IrCu2 in I4/mmm, no. 139 by r²SCAN -> ΔHf 0.14 eV/atom
HfTaNb2C4 in I-4m2, no. 119 by GGA-PBEsol -> ΔHf -0.75 eV/atom
TaRhW2 in P4/mmm, no. 123 by RPBE -> ΔHf 0.03 eV/atom
L12 ScAl3 in Pm-3m by GGA-PBEsol -> ΔHf -0.48 eV/atom; vs measured: formation enthalpy -174 kJ/mol (L12 ordered cubic, 300 K)
Ti3Ni2 in P-3m1, no. 164 by GGA-PBE -> ΔHf -0.14 eV/atom
Ti2TaWN2 in P4mm by PET-OMat-S (machine-learned potential) -> ΔHf -0.56 eV/atom
Li2CuP in P63/mmc by rSCAN (remark: doubtful: it includes the strain energy of another functional's geometry) -> ΔHf -0.63 eV/atom
ZrVSi2 in P4/mmm by r²SCAN -> ΔHf -0.21 eV/atom